Compound & Space group & Case & Method & Remark & Result & lab value \\
\hline
ordered W0.75Mo0.25O3 & #75 & -1% biaxial strain in the (100) plane & DFT (PBEsol) & - & elastic strain energy 1.572 meV atom⁻¹; half-trace of the in-plane stress tensor (compression negative) -1.904 GPa & - \\
Li2ZnTiH8 & #2 & +3% uniaxial strain along [001] & PET-OMat-S (machine-learned potential) & doubtful: it relaxed to a cell whose proportions differ from the given one's by over 8% & volume per atom 9.8 Å³ per atom & - \\
tungsten phosphide (WP) & #187 & +2% uniaxial strain along [11-20], other dimensions held & DFT (PBE) & - & average nearest-neighbor distance 2.477 Å; minimum first-shell coordination distance d_min of W 2.477 Å; longest W–X distance (X = first-shell neighbor) 2.486 Å & - \\
NaCrSe2 & #12 & at 2 GPa & PET-OMat-S (machine-learned potential) & not the ground state & volume per atom 20.3 Å³ per atom & NaCrSe2 (R-3m) at ambient pressure: volume 20.50 Å³/atom (300 K, diffraction) \\
manganese(III) chloride (MnCl3) & - & isolated sheet & LDA+U & - & maximum spin magnetic moment on a single atom 4.511 μB & - \\
PtSSe & #11 & - & r2SCAN+rVV10 & doubtful & electronic density of states near the Fermi level (within about 0.2 eV) 0.109 states/eV per atom & - \\
InGaNAs & #156 & +1% biaxial strain in the (0001) plane & DFT (PBEsol) & - & lattice parameter a 3.794 Å; c lattice constant 18.39 Å; D_calc 5.941 g/cm³; average nearest-neighbor distance 2.204 Å; minimum first-shell coordination distance d_min of Ga 1.918 Å; longest Ga–X distance (X = first-shell neighbor) 2.444 Å & - \\
InGa2Al3N6 & Pm & - & r2SCAN meta-GGA & - & calculated direct gap E_g,dir 2.313 eV & - \\
Sc3InAlN5 & R3m & -2% uniaxial strain along [1-100] & PET-OMat-S (machine-learned potential) & - & elastic strain energy 4.543 meV atom⁻¹; uniaxial stress (tension positive) -6.592 GPa & - \\
LaLuAl2O6 & #121 & at 1.5 GPa & SevenNet-0 (machine-learned potential) & - & volume per atom 10.5 Å³ per atom & - \\
LaH3O3 & P63 & on the lattice of YH3O3 & DFT (PBEsol) & - & average nearest-neighbor distance 1.195 Å; mean distance between the lanthanum site and the 12 closest atoms 2.491 Å & - \\
MnPtSb & #131 & - & rev-vdW-DF2 & - & electronic density of states near the Fermi level (within about 0.2 eV) 0.475 states/eV per atom; spin polarisation near the Fermi level -15.14 %; maximum spin magnetic moment on a single atom 3.947 μB & MnPtSb (F-43m): ordered moment 4.02 μB (for Mn, XMCD sum rules) \\
ordered W0.5Mo0.5O2 & #113 & - & PET-MAD-S 1.6 (machine-learned potential) & without LO-TO splitting & top zone-centre optical mode 817 1/cm & - \\
In6Te7 & P21/m & - & DFT (PBEsol) & - & lattice parameter a 9.891 Å; unit cell dimension b 4.360 Å; c lattice constant 18.44 Å; D_calc 6.702 g/cm³; average nearest-neighbor distance 2.931 Å; cell angle beta (conventional cell) 99.61 ° & - \\
InGaO3 & #155 & +2% biaxial strain in the (0001) plane & DFT (PBEsol) & - & lattice parameter a 5.389 Å; c lattice constant 13.66 Å; D_calc 6.741 g/cm³; average nearest-neighbor distance 2.049 Å; minimum first-shell coordination distance d_min of In 2.112 Å; longest In–X distance (X = first-shell neighbor) 2.298 Å & - \\
TiNi2Cu & #225 & - & DFT (PBE) & - & calculated bandgap 0.00 eV & - \\
ordered Hf0.5Zr0.5O2 & #65 & +1.6% uniaxial strain along [001] & GLLB-SC & - & calculated direct gap E_g,dir 6.795 eV & - \\
Pd4SiGe & P-6m2 & on the lattice of Co4SiGe & WC & - & electronic density of states near the Fermi level (within about 0.2 eV) 0.304 states/eV per atom & - \\
ScInAl2N4 & #1 & P1 order with 56% unlike pairs & PET-MAD-S 1.6 (machine-learned potential) & - & volume per atom 12.4 Å³ per atom & - \\
Sr2BiTaO6 & Amm2 & - & DFT (PBE) & doubtful: it includes the strain energy of another functional's geometry & formation enthalpy -2.40 eV/atom & - \\
gallium(II) sulfide (GaS) & #194 & - & PBE+D3(BJ) & doubtful & ΔE relative to R-3m 240.1 meV atom⁻¹ & - \\
CoNiCuAl3 & Pm & -1.5% biaxial strain in the (010) plane & DFT (PBE) & - & magnetization M 0.10 Bohr magnetons per atom & - \\
Sr4Fe6WO16 & #42 & - & PBE+U & - & lattice parameter a 14.17 Å; unit cell dimension b 14.22 Å; c lattice constant 10.10 Å & - \\
HfTe2 & P-3m1 & -1% biaxial strain in the (0001) plane & PBE+D3(BJ) & - & out-of-plane strain normal to (0001) 0.488 % & - \\
SnCdSeTe & #129 & - & rev-vdW-DF2 & doubtful & electronic density of states near the Fermi level (within about 0.2 eV) 0.194 states/eV per atom & - \\
iron monoantimonide (FeSb) & #63 & -2.4% biaxial strain in the (001) plane, other dimensions held & DFT-LDA & - & magnetization M 0.00 Bohr magnetons per atom & - \\
InGa2SbAs2 & #156 & - & optB88-vdW & - & lowest ω_opt(Γ) (< 0 if imaginary) 37.89 1/cm & - \\
fcc tungsten & - & - & GFN1-xTB (tight binding) & - & volume per atom 16.9 Å³ per atom & W (Im-3m): volume 15.85 Å³/atom (298 K, diffraction) \\
Ru4SiPd & #187 & on the lattice of Ru4SiGe & DFT (PBE) & - & magnetization M 0.23 Bohr magnetons per atom & - \\
ZrSeTe & - & isolated sheet, +2% uniaxial strain in its plane, at right angles to a shortest lattice vector, other dimensions held & r2SCAN meta-GGA & - & electronic density of states near the Fermi level (within about 0.2 eV) 0.150 states/eV per atom & - \\
BaCaZr2O6 & #123 & - & HSE06@PBE & - & calculated direct gap E_g,dir 5.478 eV & - \\
14H-silicon carbide & #156 & - & DFT (PBE) & - & lattice parameter a 3.100 Å; c lattice constant 35.49 Å; D_calc 3.156 g/cm³; average nearest-neighbor distance 1.898 Å; minimum first-shell coordination distance d_min of C 1.897 Å; longest C–X distance (X = first-shell neighbor) 1.906 Å & a = 3.08, c = 35.277 Å (diffraction); SiC (phase not stated): density 3.16 g/cm³ (ceramic, 293 K, sintered) \\